## Al3As2Sb in Immm
r2SCAN results
heat of formation: -0.15 eV per atom

## Sn3S4Te2 in P3m1, no. 156
SCAN+rVV10 results
near-Fermi-level density of states (DOS, window half-width ≈ 0.2 eV): 0.257 states/eV per atom

## Ti3Rh2NiGa2Al in Amm2
SevenNet-0 (machine-learned potential) results
remark: without LO-TO splitting
ω_max(Γ): 280 cm-1

## NbRuCoPt in Pmmm, no. 47
SCAN results
near-Fermi-level density of states (DOS, window half-width ≈ 0.2 eV): 0.516 states/eV per atom
Fermi velocity averaged over the Fermi surface: 4.531 10⁵ m/s

## ScInTe3 in Cmc2_1, no. 36, -3% uniaxial strain along [100]
HSE06+D3 results
calculated band gap Eg: 1.04 eV

## Rb2LiInH6 in Fm-3m, no. 225
HSE12 results
V/N: 14.4 Å3/atom

## TaCrW2C3 in R3m, no. 160
PBEsol results
heat of formation: -0.15 eV per atom

## ordered Hf2.5Zr0.5N in C2, no. 5
SevenNet-0 (machine-learned potential) results
polycrystalline shear modulus in the Voigt-Reuss-Hill approximation: 38.21 GPa
E_Hill: 106.2 GPa
Poisson's ratio νH in the Hill approximation: 0.389
polycrystalline P-wave velocity: 4.220 km/s
shear sound speed (polycrystalline): 1.797 km/s
elastic Debye temperature θD: 231.8 K

## Ag2Au3In in C2, no. 5
r2SCAN results
near-Fermi-level density of states (DOS, window half-width ≈ 0.2 eV): 0.310 states/eV per atom

## CoPt2Cu5 in I4/mmm, on the lattice of CoPt2Ni5
r2SCAN results
remark: doubtful
net magnetic moment μ: 0.26 μB/atom

## FePO4 in I41/a, at 6 GPa
rev-vdW-DF2+U results
net magnetic moment μ: 0.83 μB/atom

## Cs3NbO4 in Imm2, no. 44
HSE06 results
unit cell dimension a: 6.657 Å
b: 9.160 Å
unit-cell parameter c: 7.064 Å
crystallographic density Dx: 4.284 g/cm³
mean NN distance: 2.212 Å
minimum first-shell coordination distance d_min of Cs: 2.787 Å

## Rb3Na6SbAs2O12 in I222
SevenNet-0 (machine-learned potential) results
heat of formation: -1.70 eV per atom

## α-CF4 in C2/c
r2SCAN0 results
calculated band gap Eg: 13.20 eV

## CuMoSe4 in P1, no. 1, P1 order with 67% unlike pairs
HSE06 results
remark: doubtful: it includes the strain energy of another functional's geometry
energy per atom referenced to the P-1-ordered phase with 0% unlike pairs: 42.48 meV/atom

## CaF2 in Fm-3m, no. 225, -0.5% uniaxial strain along [111]
DD-r2SCANH results
calculated lowest direct bandgap: 12.98 eV
expt.: unstrained CaF2 (fluorite, Fm-3m): smallest direct gap 11.7 eV (single crystal, Γ15-Γ1 interband transition, above exciton peak, reflection spectra)

## V4Co5Bi5 in I-4
PBEsol results
V/N: 17.7 Å3/atom

## Y2Mn3OsSi4 in P-4m2
PBEsol results
heat of formation: -0.70 eV per atom

## α-NbPd3, at 8 GPa
PBEsol results
V/N: 14.5 Å3/atom
expt.: NbPd3 (I4/mmm) at ambient pressure: volume 14.90 Å³/atom (diffraction)

## Tl2CdPbS4 in I-42m, no. 121
r2SCAN results
V/N: 26.5 Å3/atom

## Pd3In in Pm-3m, +3.6% biaxial strain in the (110) plane, other dimensions held
HSE06 results
near-Fermi-level density of states (DOS, window half-width ≈ 0.2 eV): 0.414 states/eV per atom
Fermi velocity averaged over the Fermi surface: 6.288 10⁵ m/s

## Li7VO6 in R3, no. 146
PET-OMat-S+D3(BJ) (machine-learned potential) results
softest optical mode frequency at q = 0 (negative if unstable): 188.8 cm-1

## SrPdPb3 in I4mm, no. 107
PBEsol results
calculated band gap Eg: 0.00 eV

## HfMoZr2Si4 in Pmmm
HSE06 results
near-Fermi-level density of states (DOS, window half-width ≈ 0.2 eV): 0.364 states/eV per atom